Simulation summary

tetragonal UO₂Cl₂ (space group I4/mmm, #139) / r²SCAN / volume 25.6 Å³ per atom [lab value: UO2Cl2 (Pnma): volume 20.99 Å³/atom (diffraction)]
cubic Sc₄Ni₅Bi₄ (space group P4̄3m, #215) / PBE / density 8.66 g/cm³ / energy above competing phases 88 meV/atom / cohesive energy 4.38 eV/atom / states at Fermi level 0.38 per eV per atom
orthorhombic TlSrLaCuO₅ (space group Aem2, #39) / r²SCAN / volume 14.0 Å³ per atom
orthorhombic YbIrSb (space group Pnma, #62) / r²SCAN / net moment 0.09 μB per atom
tetragonal Cr₂HF₇ (space group I4₁md, #109) / r²SCAN+U / energy of formation -2.73 eV per atom
tetragonal Na₄SiO₄ (space group I4̄, #82) / r²SCAN / energy of formation -2.13 eV per atom [lab value: Na4SiO4 (P-1): formation enthalpy -2100 kJ/mol (298 K, Kubaschewski's thermochemical tables)]
CsV2OSe2 (space group P4/mmm) / r²SCAN+rVV10 / largest atomic moment 1.63 μB / magnetisation 0.00 T / size of the spin polarisation at Fermi level 0.0 % / lead of parallel spins over the best other order -211 meV per magnetic atom
VW4S8Cl2 (space group P3m1) / r²SCAN+rVV10 / largest atomic moment 2.27 μB / magnetisation 0.00 T / lead of parallel spins over the best other order -298 meV per magnetic atom
LiSr2AuP2 (space group P-6m2) / r²SCAN+rVV10 / volume 22.4 Å³ per atom
trigonal Al₃SbO₆ (space group P3̄, #147) / r²SCAN+rVV10 / energy of formation -2.87 eV per atom
rhombohedral ZrTa₄C₅ (space group R3̄m, #166) / r²SCAN / calculated band gap 0.00 eV
orthorhombic UO₂ (space group Pnma, #62) / r²SCAN+U / density 11.74 g/cm³ / energy above competing phases 113 meV/atom [lab value: UO2 (phase not stated): density 10.97 g/cm³ (298 K, cubic)]
orthorhombic CuVO₃ (space group Cmcm, #63) / r²SCAN / density 3.95 g/cm³ / cohesive energy 5.23 eV/atom
hexagonal CrRuAs (space group P6̄2m, #189) / r²SCAN / largest atomic moment 3.26 μB / magnetisation 0.00 T / size of the spin polarisation at Fermi level 0.0 % / lead of parallel spins over the best other order -73 meV per magnetic atom
orthorhombic AlNbO₄ (space group Cmc2₁, #36) / r²SCAN / net moment 0.00 μB per atom
orthorhombic CdMnVO₄ (space group Imma, #74), transition: Curie / r²SCAN+U fit to orders / spin-wave stiffness by the fit to orders 19 meV Å²